{"formula": "SnZrHfO6", "sg": "P3m1", "xc": "r²SCAN", "volume per atom [Å3/atom]": 10.9}
{"formula": "rock-salt strontium monoxide", "case": "at 8 GPa", "xc": "PBE", "volume per atom [Å3/atom]": 16.2, "observed": "SrO (Fm-3m) at ambient pressure: volume = 17.19 Å³/atom (298 K, diffraction)"}